When Nb5C2N3 (space group Immm) is calculated with PET-OMAD-S (machine-learned potential), the shear modulus (Hill average) is 151.1 GPa and the Young's modulus (Hill average) is 386.3 GPa. When antifluorite lithium telluride is calculated with PBE+D3, the volume is 22.0 Å³/atom. As measured, it has a volume of 22.93 Å³/atom (diffraction).